pseudowollastonite-type SrGeO3: calculated and measured properties

Volume: calculated: r2SCAN+rVV10 15.75 Å³/atom; HSE06 16.08 Å³/atom; r2SCAN0 15.76 Å³/atom; r²SCAN 15.98 Å³/atom; r2SCANh 15.89 Å³/atom | lab: 15.91 Å³/atom (293 K, diffraction)
Band gap: calculated: GW (G₀W₀@r2SCAN) 6.42 eV; r2SCANh 5.07 eV; G0W0 with spin-orbit coupling 6.43 eV; G₀W₀@r2SCAN 6.43 eV; HSE06 5.29 eV; r2SCAN+rVV10 4.06 eV; r2SCAN0 6.49 eV; QSGW with the vertex 7.77 eV; DD-RSH-CAM with spin-orbit coupling 7.62 eV; r²SCAN 4.13 eV | lab: 5.2 eV (optical transmission)